First-principles data

Task: estimate the r²SCAN result for Ba3As2P4N8O6 [P-1].
Answer: lowest optical-branch frequency at the BZ center (negative for an imaginary mode) 59.56 cm^-1, one-third of the trace of the high-frequency dielectric tensor 3.705 and polarization-averaged long-wavelength refractive index 1.925

Task: estimate the SG4 result for NbIrLi [P-62m].
Answer: mean atomic volume 14 A^3/atom

Q: What does r²SCAN give for CdInAlSe3Te [P1] (+1.2% uniaxial strain along [100])?
A: The mean atomic volume is 29 A^3/atom.

In the lab, K2O (cubic, Fm-3m) shows a density of 2.32 g/cm³ (293 K, listed as specific gravity).
Q: What does GGA-PBEsol give for K2O [P4_2/mnm]?
A: The density is 2.052 g cm⁻³, the mean NN distance is 2.635 angstrom, the unit cell dimension a is 6.054 angstrom, the lattice parameter c is 4.159 angstrom and the mean distance d_avg of the 3 nearest atoms from the K site is 2.644 angstrom.

Q: What does HSE give for Rb2NiF6 [Fm-3m] (on the lattice of Cs2NiF6)?
A: The calculated lowest direct bandgap is 4.469 eV.

Measurements on unstrained TiCoSb (F-43m) find a thermal conductivity of 19 W/(m K) (polycrystal, 295 K) and a thermal conductivity of 12 W/(m K) (300 K).
Q: What does GGA-PBEsol give for half-Heusler TiCoSb [F-43m] (+0.75% biaxial strain in the (001) plane)?
A: The lowest optical-branch frequency at the BZ center (negative for an imaginary mode) is 230.7 cm^-1, the lattice thermal conductivity at 300 K, averaged over x, y and z is 23.00 W m-1 K-1, the phonon thermal conductivity κph in the plane normal to c at 300 K is 22.78 W m-1 K-1, the lattice thermal conductivity parallel to c (300 K) is 23.42 W m-1 K-1 and the lattice thermal conductivity (κxx + κyy + κzz)/3 at 300 K with one isotope per element is 23.54 W m-1 K-1.

Q: What does PET-MAD-S 1.6 (machine-learned potential) give for GaAl6BN8 [F-43m] (at 4.5 GPa)?
A: The mean atomic volume is 10 A^3/atom.

Task: estimate the r²SCAN result for MnRh [Pmma] (remark: not the ground state; doubtful; without LO-TO splitting).
Answer: highest-frequency Γ mode without LO–TO splitting 269 cm^-1

Q: What does optB86b-vdW give for Cd2Mg2SeTe3 [R3m]?
A: The mean atomic volume is 33 A^3/atom.

Q: What does N12 give for ordered Cu2Sn0.5Ge0.5S3 [Cm] (remark: without LO-TO splitting)?
A: The highest-frequency Γ mode without LO–TO splitting is 386 cm^-1.

Task: estimate the PET-OMat-S (machine-learned potential) result for MnCo2Sn [Fm-3m] (+3% biaxial strain in the (001) plane).
Answer: strain energy Es 15.23 meV per atom and avg. in-plane stress (+ = tension) 5.885 GPa

Task: estimate the r²SCAN result for Sr3In2O5Se [P4/mmm].
Answer: lowest optical-branch frequency at the BZ center (negative for an imaginary mode) -77.92 cm^-1

Q: What does GGA-PBEsol give for ordered LiTa0.5Nb0.5O3 [P1]?
A: The shear modulus (VRH average) is 34.56 GPa, the Hill-averaged Young's modulus is 89.83 GPa, the maximum phonon frequency at Γ (simulation cell) is 776.0 cm^-1, the enthalpy of mixing ΔH_mix from the P-1 end members LiTaO3 and LiNbO3 is 0.703 meV per atom, the polycrystalline Poisson's ratio ν (Hill average) is 0.300 and the longitudinal wave velocity of the polycrystalline aggregate is 4.819 km s⁻¹.

Q: What does TM give for SrCuO2 [Cmmm]?
A: The density of electronic states g(E) within roughly 0.4 eV on either side of the Fermi level is 0.191 states/eV per atom.

Q: What does DD-RSH-CAM give for ScCu2GaO4 [P-3m1]?
A: The calculated bandgap is 3.3 eV.

Q: What does rVV10 give for ZrSnPtSe6 [Cm]?
A: The shear modulus (VRH average) is 19.40 GPa, the Hill-averaged Young's modulus is 49.57 GPa, the polycrystalline Poisson's ratio ν (Hill average) is 0.278 and the directionally averaged hole effective mass (harmonic mean) is 0.324 mₑ.

Task: estimate the GGA-PBEsol result for RaSrSTe [R3m] (+1% uniaxial strain along [0001]).
Answer: lowest optical-branch frequency at the BZ center (negative for an imaginary mode) 66.89 cm^-1, one-third of the trace of the high-frequency dielectric tensor 5.689, polarization-averaged long-wavelength refractive index 2.385 and optical birefringence (extraordinary minus ordinary) 0.002

Q: What does GGA-PBEsol give for CoAg2Cu [P4/mmm]?
A: The incompressibility is 148 GPa.

Q: What does r2SCAN+D3(BJ) give for Ba5V4O15 [P-3m1]?
A: The mean atomic volume is 13 A^3/atom.

Q: What does SevenNet-l3i5 (machine-learned potential) give for Ta4SiC2Sb [P-6m2]?
A: The incompressibility is 178 GPa.

Task: estimate the LDA result for B7N5P2 [I-4m2] (remark: doubtful: it includes the strain energy of another functional's geometry).
Answer: formation energy per atom -0.8 eV/atom

Task: estimate the r²SCAN result for CaMg3H4P4 [P2] (remark: doubtful: it relaxed to a cell whose proportions differ from the given one's by over 8%).
Answer: average electron effective mass 0.54 mₑ

As measured, LiNb3O8 (P21/c) has a band gap of 3.89 eV (powder, optical absorption edge).
Task: estimate the HSE result for LiNb3O8 [Cm].
Answer: calculated bandgap 3.8 eV

Task: estimate the r²SCAN result for In4P3Bi [Amm2] (remark: without LO-TO splitting).
Answer: highest-frequency Γ mode without LO–TO splitting 302 cm^-1